| Crystal | Space group | Case | Functional | Remark | Result | experimental value |
|---|---|---|---|---|---|---|
| CSi7 | No. 25 | pressure: 2 GPa | GFN1-xTB (tight binding) | - | volume 18.5 Å³/atom | - |
| FeAl | Pm-3m | -1% uniaxial strain along [001] | RPBE | - | volume 12.2 Å³/atom | unstrained FeAl (Pm-3m): volume 12.32 Å³/atom (diffraction) |
| Sn3N4 | No. 220 | - | MACE-MPA-0 (machine-learned potential) | - | volume 15.5 Å³/atom | - |
| ZrTa4C5 | R-3m | +0.8% uniaxial strain along [0001] | DFT-r2SCAN | - | lattice constant a 3.183 Å; lattice constant c 39.42 Å; density 12.61 g/cm³; mean distance to the nearest neighbour 2.246 Å; shortest distance from Ta to its first shell of neighbours 2.231 Å; longest distance from Ta to its first shell of neighbours 2.251 Å | - |
| NaLiTa2O6 | No. 225 | - | DFT (LDA) | - | electron effective mass 0.39 m_e | - |
| Ca2NCl | No. 166 | -1% strain applied along the [0001] axis | DFT-PBEsol | - | energy relative to the unstrained cell 0.591 meV/atom; uniaxial stress, positive in tension -1.022 GPa | - |
| Ga2TeS | No. 187 | ε_biax = +1.5% in the (0001) plane | MACE-MPA-0+D3(BJ) (machine-learned potential) | - | lowest optical phonon at the zone centre (negative if imaginary) 23.70 cm⁻¹ | - |
| C15 SrAl2 | - | - | RPBE | - | volume 24.0 Å³/atom | - |
| In3GaTe2Se2 | - | ultrathin sheet, uniaxial strain of -2% in the sheet plane, transverse to the shortest primitive vector | PBE+D3 | - | electron effective mass 0.21 m_e | - |
| Ga3AlAs4 | No. 160 | +2% strain applied along the [1-100] axis | DFT-r2SCAN | - | calculated band gap 1.02 eV | Ga0.75Al0.25As (alloy, F-43m): band gap 1.81 eV (film, 300 K, direct, reflectivity) |
| Bi5Sb3Te12 | No. 6 | - | DFT-PBE | doubtful | hole mass (harmonic mean over directions) 0.264 m_e | - |
| Ga2TeSe | No. 187 | pressure: 2 GPa | DFT (LDA) | - | volume 24.8 Å³/atom | - |
| Cs2Zn3ZrF12 | No. 166 | ε_biax = +1.2% in the (0001) plane | SevenNet-l3i5 (machine-learned potential) | - | energy relative to the unstrained cell 1.391 meV/atom; mean in-plane stress, positive in tension 1.033 GPa | - |
| BaFeCO2 | No. 123 | - | rev-vdW-DF2 | - | volume 12.7 Å³/atom | - |
| cubic CsMnF3 | No. 221 | - | PBE+U | not the ground state | volume 17.0 Å³/atom | - |
| Fe2CoPd | No. 99 | same cell size and shape as Fe2CoNi | DFT-PBEsol | - | magnetic moment 1.86 μB/atom | - |
| ZrSe2 | - | ultrathin sheet | DFT-HSE06 | - | calculated band gap 1.04 eV | - |
| SnWS3Se | No. 156 | - | PBE+D3(BJ) | - | density 6.559 g/cm³; mean distance to the nearest neighbour 2.525 Å; lattice constant a 3.398 Å; lattice constant c 12.09 Å; mean distance from the Sn site to its 6 nearest neighbours 2.558 Å | - |
| KSbS2 | No. 166 | - | DFT-PBE | - | bulk modulus 40 GPa | - |
| WMo2ReS8 | No. 44 | ε_biax = +2.4% in the (010) plane | GFN1-xTB (tight binding) | doubtful: it relaxed to a cell whose proportions differ from the given one's by over 8% | density of states within about 0.4 eV of the Fermi level 0.230 states/eV per atom; energy relative to the unstrained cell 11.01 meV/atom; mean in-plane stress, positive in tension 4.149 GPa | - |
| Ga2PSb | No. 115 | same cell size and shape as In2PSb | DFT-PBE | - | bulk modulus 16 GPa | - |
| ScTlS2 | No. 194 | ε_biax = +2.4% in the (10-10) plane | DFT-PBE | doubtful | electron effective mass 1.39 m_e | - |
| HfV3O8 | No. 47 | - | SevenNet-l3i5 (machine-learned potential) | without LO-TO splitting | highest zone-center phonon 816 cm-1 | - |
| MgCd4ZnTe6 | No. 8 | ε_biax = +1% in the (001) plane | DFT (LDA) | - | hole mass (harmonic mean over directions) 0.166 m_e | - |